Calculated properties

Compound  Symmetry  System  experimental value  Theory  Result
C5FeO5  C2/c  +2.4% biaxial strain in the (100) plane  C5FeO5 (C2/c): a = 11.71, b = 6.8, c = 9.28 Å (X-ray diffraction, on the paper's own axes)  HSE06+D3  unit-cell parameter a 11.61 angstrom; cell length b 6.906 angstrom; c-axis lattice parameter 9.529 angstrom; mass density 1.798 g/cm3; average nearest-neighbour interatomic distance 1.203 angstrom; shortest bond length from C to its first coordination sphere 1.141 angstrom
fcc gold  -  +0.75% biaxial strain in the (111) plane  unstrained Au (fcc, Fm-3m): a = 4.079 Å (298 K, X-ray diffraction); unstrained Au (native gold, Fm-3m): density 19.3 g/cm³  r2SCAN  unit-cell parameter a 4.129 angstrom; mass density 18.59 g/cm3; average nearest-neighbour interatomic distance 2.900 angstrom; shortest bond length from Au to its first coordination sphere 2.900 angstrom; longest Au–neighbour distance in the first coordination sphere 2.940 angstrom; εzz (z normal to the (111) plane) -1.304 %
monoclinic Si2CGe  Cm, no. 8  +1.5% biaxial strain in the (001) plane  -  r2SCAN  unit-cell parameter a 13.15 angstrom; cell length b 3.505 angstrom; c-axis lattice parameter 8.389 angstrom; mass density 3.777 g/cm3; average nearest-neighbour interatomic distance 2.074 angstrom; shortest bond length from Si to its first coordination sphere 1.872 angstrom
monoclinic VMo2NbO8  P2/m, no. 10  -0.5% biaxial strain in the (100) plane  -  r2SCAN  unit-cell parameter a 4.854 angstrom; cell length b 2.784 angstrom; c-axis lattice parameter 9.595 angstrom; mass density 5.939 g/cm3; average nearest-neighbour interatomic distance 1.957 angstrom; shortest bond length from O to its first coordination sphere 1.916 angstrom
cubic xenon (Xe)  Im-3m, no. 229  -  Xe (solid, Fm-3m): density 3.77 g/cm³ (solidified gas)  HSE06+D3  unit-cell parameter a 5.266 angstrom; mass density 2.985 g/cm3; average nearest-neighbour interatomic distance 4.561 angstrom; shortest bond length from Xe to its first coordination sphere 4.561 angstrom; longest Xe–neighbour distance in the first coordination sphere 4.561 angstrom
orthorhombic Ru3Pd3Al5Sn  Cmm2, no. 35  -0.5% biaxial strain in the (001) plane  -  r2SCAN  unit-cell parameter a 4.338 angstrom; cell length b 13.02 angstrom; c-axis lattice parameter 6.027 angstrom; mass density 8.549 g/cm3; average nearest-neighbour interatomic distance 2.582 angstrom; shortest bond length from Al to its first coordination sphere 2.540 angstrom
Cd2Ge3O8  C2/m  -1.2% uniaxial strain along [100]  -  r2SCAN  unit-cell parameter a 10.77 angstrom; cell length b 5.859 angstrom; c-axis lattice parameter 4.960 angstrom; mass density 6.399 g/cm3; average nearest-neighbour interatomic distance 1.933 angstrom; shortest bond length from O to its first coordination sphere 1.862 angstrom
rhombohedral Mg4Rh2PtAu  R-3m, no. 166  -  -  r2SCAN  unit-cell parameter a 4.421 angstrom; c-axis lattice parameter 21.66 angstrom; mass density 9.447 g/cm3; average nearest-neighbour interatomic distance 2.680 angstrom
orthorhombic CBrN  Pmmn, no. 59  +1.6% biaxial strain in the (010) plane  unstrained CBrN (Pmmn): density 2.015 g/cm³ (293 K)  HSE06+D3  unit-cell parameter a 4.209 angstrom; cell length b 5.945 angstrom; c-axis lattice parameter 5.832 angstrom; mass density 2.411 g/cm3; average nearest-neighbour interatomic distance 1.364 angstrom; shortest bond length from N to its first coordination sphere 1.157 angstrom
orthorhombic Mg4La2AuAg  Amm2, no. 38  -  -  r2SCAN  unit-cell parameter a 8.151 angstrom; cell length b 13.88 angstrom; c-axis lattice parameter 10.57 angstrom; mass density 5.665 g/cm3; average nearest-neighbour interatomic distance 2.858 angstrom; shortest bond length from Ag to its first coordination sphere 2.797 angstrom
Ti5CrMn6  Immm  -1.5% uniaxial strain along [010]  -  r2SCAN  unit-cell parameter a 4.168 angstrom; cell length b 5.782 angstrom; c-axis lattice parameter 12.45 angstrom; mass density 6.872 g/cm3; average nearest-neighbour interatomic distance 2.489 angstrom; shortest bond length from Ti to its first coordination sphere 2.491 angstrom
Pt10CdIn  Cmmm  +1.6% biaxial strain in the (001) plane  -  r2SCAN  unit-cell parameter a 4.079 angstrom; cell length b 12.24 angstrom; c-axis lattice parameter 7.707 angstrom; mass density 18.80 g/cm3; average nearest-neighbour interatomic distance 2.783 angstrom; shortest bond length from In to its first coordination sphere 2.802 angstrom